Calculated properties

Within LDA, trigonal Ca2SnS3 (P-3m1) (remark: doubtful: it includes the strain energy of another functional's geometry) is found to have a formation energy of -1.71 eV/atom.
rhombohedral Hf3Si4C7 (R3m) was studied in GGA-PBEsol, where its formation energy equals -0.07 eV/atom.
Within r²SCAN, trigonal Ge11Si5 (P3m1) is found to have a formation energy of 0.02 eV/atom.
Within GGA-PBEsol, Ba4BiTe2Br (I4/mmm) is found to have a formation energy of -1.66 eV/atom.
Zr2Pt2S2Te5Se (Cm) was studied in HSE06+D3(BJ) (remark: doubtful: it includes the strain energy of another functional's geometry), where its formation energy equals -0.79 eV/atom.
Within r²SCAN, orthorhombic MgZn2Te3 (Pmn21) is found to have a formation energy of -0.72 eV/atom.
Within SevenNet-0+D3(BJ) (machine-learned potential), SrCaAl2Si2O8F2 (C2) is found to have a formation energy of -3.24 eV/atom.
Within MS-PBEl, TaInF6 (Fm-3m) is found to have a formation energy of -2.77 eV/atom.
Within r²SCAN, Cu2GeSe3 (Cmc21) is found to have a formation energy of -0.28 eV/atom. In experiments on Cu2GeSe3 (Cc), the formation enthalpy is -173.9 kJ/mol, or -0.3004 eV/atom (powder, 298 K, EMF with a solid Cu+ electrolyte).
Within optB86b-vdW, tetragonal CaIr2BP (I4mm) is found to have a formation energy of -0.71 eV/atom.
trigonal Al2TaC3 (P-3m1) was studied in PET-OMat-S (machine-learned potential), where its formation energy equals 0.06 eV/atom.
Within LDA, orthorhombic Na2PdO2 (Cmc21) (remark: doubtful: it includes the strain energy of another functional's geometry) is found to have a formation energy of -1.33 eV/atom.
Within MACE-MPA-0 (machine-learned potential), tetragonal BaAu2O2 (I41/amd) is found to have a formation energy of -1.21 eV/atom.
Within r²SCAN, tetragonal Hf3ZrSn2 (P-4m2) is found to have a formation energy of -0.36 eV/atom.
hexagonal NaBeP (P63/mmc) was studied in RPA@r2SCAN, where its formation energy equals -0.62 eV/atom.
orthorhombic In4AlAs2P3 (Imm2) was studied in AM05 (remark: doubtful: it includes the strain energy of another functional's geometry), where its formation energy equals -0.25 eV/atom.